Computed values

- CsCl-type RuZr: LAK volume per atom 18.1 Å3/atom [experiment: volume 17.21 Å³/atom (diffraction)]
- MgInAlO4 (R3m), -1% uniaxial strain along [1-100]: SevenNet-0 (machine-learned potential) strain energy E_s 0.534 meV atom⁻¹, longitudinal stress in uniaxial tension (+) or compression (−) -1.467 GPa
- SnTiBa2O6 (Amm2), under uniaxial strain of +2% in the [001] direction: PBE calculated band-gap energy 1.92 eV
- SnBi4 (I4/mmm): PBE+D3 (remark: doubtful: the k-mesh, or the interpolation on it, may be too coarse) density of states within about 0.2 eV of the Fermi energy 0.595 states/eV per atom